Simulation summary

We ran r2SCAN on barium dititanate [Pnma, No. 62] and found that its bulk modulus is 108 GPa.

When the (01-11) surface of hexagonal Y2O2S [P-3m1] is calculated with r2SCAN, the surface energy is 0.81 J/m2.

We ran r2SCAN on MgTaN2 [I4_1/amd, No. 141] and found that its shear modulus is 192 GPa and its Young's modulus is 464 GPa.

We ran r2SCAN+U on nickel tellurite [Pnma, No. 62] and found that its largest atomic moment is 1.70 μB, its magnetisation is 0.00 T and its lead of parallel spins over the best other order is -24 meV per magnetic atom. Experimentally, it has an ordered moment of 1.88 μB (for Ni, along b, 2.5 K, neutron powder diffraction).

When MnFe2O4 [Imma] is calculated with r2SCAN+U, the bulk modulus is 182 GPa. Experimentally, MnFe2O4 (spinel, Fd-3m) has a bulk modulus of 185 GPa.

When Al2SiTe [I-42d] is calculated with the RPA on a second structure type (on r2SCAN's orbitals), the relative energy of the α-NaFeO2-type form by the RPA is 254 meV per atom and the absolute RPA energy difference from the α-NaFeO2-type form is 254 meV per atom.

We ran r2SCAN+DMFT at 600 K with a fixed double counting, paramagnetic on Ti4AlN2 [Cmcm, No. 63] and found that its paramagnet's gap by DMFT is 0.0 eV, its mass enhancement by DMFT is 1.17, its largest instantaneous local moment along one axis by DMFT is 1.56 μB and its paramagnet's largest lasting local moment along one axis by DMFT is 0.10 μB.

When the (001) surface of CaLaMgTaO6 [Pc] is calculated with r2SCAN, the surface energy is 1.44 J/m2.